Simulation summary

PBEsol run on ordered Ga0.4Al0.6P0.8As0.2 (Imm2, orthorhombic) finished: calculated min. direct gap = 1.439 eV
LDA run on InGa3Al3N7 (R3m, rhombohedral) finished: calculated min. direct gap = 1.000 eV
r2SCAN+D3(BJ) run on 1T-HfSe2, +1.6% [1-100] uniaxial strain, lateral dimensions fixed finished: calculated min. direct gap = 1.684 eV; vs measured: unstrained HfSe2 (1T, P-3m1): smallest direct gap 2.02 eV (reflectivity)
HSE06 run on BaAu2SiSe2Te2 (C2, monoclinic), lattice parameters set to BaAg2SiSe2Te2 values finished: calculated min. direct gap = 0.908 eV
HSE06 run on SrLa2SnO6 (R-3, rhombohedral), -4.5% [11-20] uniaxial strain, lateral dimensions fixed finished: calculated min. direct gap = 6.238 eV
PBEsol run on ordered Sc0.75Al0.25N (R-3m, rhombohedral), (0001) in-plane biaxial strain of +1% (remark: doubtful: the gap is so narrow that the bands may be crossed or inverted) finished: calculated min. direct gap = 1.450 eV
HISS run on InGa2PAs2 (Cm, monoclinic) finished: calculated min. direct gap = 1.547 eV
HSE06 run on RbO2Cl (Cmcm, orthorhombic), (001) in-plane biaxial strain of -0.5% finished: calculated min. direct gap = 4.732 eV